Simulation summary

As measured, PdSe2 (Pbca) has a volume of 21.20 Å³/atom (diffraction). Within PBE+D3, orthorhombic PdSe2 [Pbca] is found to have a V/N of 19.7 Å^3/atom. In the lab, TiPtSn (F-43m) shows a volume of 19.48 Å³/atom (diffraction). half-Heusler TiPtSn was studied in LAK, where its V/N equals 20.4 Å^3/atom. As measured, AgAsSe2 (R-3m) has a volume of 22.54 Å³/atom (diffraction). AgAsSe2 [R-3m] was studied in rev-vdW-DF2, where its V/N equals 21.4 Å^3/atom. When PbCO3 (Pnma) is measured, the volume is 13.54 Å³/atom (diffraction). aragonite-type PbCO3 was studied in optB86b-vdW, where its V/N equals 13.5 Å^3/atom. Experimentally, ZrIr (Pm-3m) has a volume of 18.26 Å³/atom (diffraction). Within rev-vdW-DF2, B2 ZrIr is found to have a V/N of 17.8 Å^3/atom. In the lab, CaF2 (Fm-3m) shows a volume of 13.59 Å³/atom (diffraction). α-CaF2 was studied in vdW-DF-cx, where its V/N equals 13.4 Å^3/atom. Experimentally, Sc5Pb3 (P63/mcm) has a volume of 23.90 Å³/atom (diffraction). Within MS2, Sc5Pb3 [P6_3/mcm, hexagonal] is found to have a V/N of 23.9 Å^3/atom. B1 BaO was studied in PBEsol, at 300 K with vibrations, on the crystal relaxed again in that, where its V/N equals 21.0 Å^3/atom. In experiments on Cs2CuNbSe4 (Fddd), the volume is 33.39 Å³/atom (293 K, diffraction). Cs2CuNbSe4 [Fddd] was studied in vdW-DF3-opt2, where its V/N equals 32.6 Å^3/atom. In the lab, MgIn2S4 (Fd-3m) shows a volume of 21.80 Å³/atom (diffraction). inverse spinel MgIn2S4 [Imma, orthorhombic] was studied in optB88-vdW, where its V/N equals 22.6 Å^3/atom. In experiments on LiNb3O8 (P21/c), the volume is 11.39 Å³/atom (diffraction). Within r2SCAN+D3, LiNb3O8 [P2_1/c, monoclinic] is found to have a V/N of 11.3 Å^3/atom. In the lab, NiF2 (P42/mnm) shows a volume of 11.12 Å³/atom (diffraction). Within OFR2, rutile-type NiF2 is found to have a V/N of 10.9 Å^3/atom. Measurements on CeAl2 (Fd-3m) find a volume of 21.74 Å³/atom (diffraction). Within revPBE, MgCu2-type CeAl2 is found to have a V/N of 21.4 Å^3/atom. Measurements on LiNiPO4 (Pnma) find a volume of 9.81 Å³/atom (diffraction). olivine LiNiPO4 was studied in PBE0, where its V/N equals 9.8 Å^3/atom. When Pb2VO2(SeO3)2Cl (P21) is measured, the volume is 15.75 Å³/atom (293 K, diffraction). Pb2VO2(SeO3)2Cl [P21] was studied in vdW-DF2, where its V/N equals 17.1 Å^3/atom. NbMn2 [P63/mmc] was studied in DFT-PBE, where its V/N equals 13.2 Å^3/atom.